First-principles data

FeBr2 (P-3m1)
functional: PBE+D3
remark: D3 may have made this false
enthalpy of formation: -0.46 eV atom⁻¹
measured: formation enthalpy = -57.15 kcal/mol (298 K)

Na2Ti6O13 (C2/m)
functional: optB88-vdW
enthalpy of formation: -3.16 eV atom⁻¹
measured: formation enthalpy = -6320 kJ/mol, or -3.12 eV/atom (powder, 298.15 K, hydrofluoric acid solution calorimetry)

ZrGeTe4 (Cmc21)
functional: HSEsol
enthalpy of formation: -0.63 eV atom⁻¹

Hg3Se2Br2 (C2/m)
functional: r²SCAN
enthalpy of formation: -0.46 eV atom⁻¹

YGG (Ga5Y3O12)
functional: BEEF-vdW
enthalpy of formation: -2.55 eV atom⁻¹

monoclinic CuF2
functional: RPBE
enthalpy of formation: -1.46 eV atom⁻¹
measured: formation enthalpy = -1.875 eV/atom (298 K)

ZnCs2Ge3S8 (P21/c)
functional: BLYP
enthalpy of formation: -0.75 eV atom⁻¹

γ-CuCl
functional: LDA
enthalpy of formation: -0.54 eV atom⁻¹
measured: formation enthalpy = -32.6 kcal/mol (298 K)

HoB2 (P6/mmm)
functional: HSE
enthalpy of formation: -0.64 eV atom⁻¹

Magnéli phase V4O7
functional: revPBE
enthalpy of formation: -2.19 eV atom⁻¹
measured: formation enthalpy = -2663.6 kJ/mol (298 K)

SrMgSnSe4 (Fdd2)
functional: LDA
enthalpy of formation: -1.10 eV atom⁻¹

CsTmZnTe3 (Cmcm)
functional: r2SCAN+D3
enthalpy of formation: -1.29 eV atom⁻¹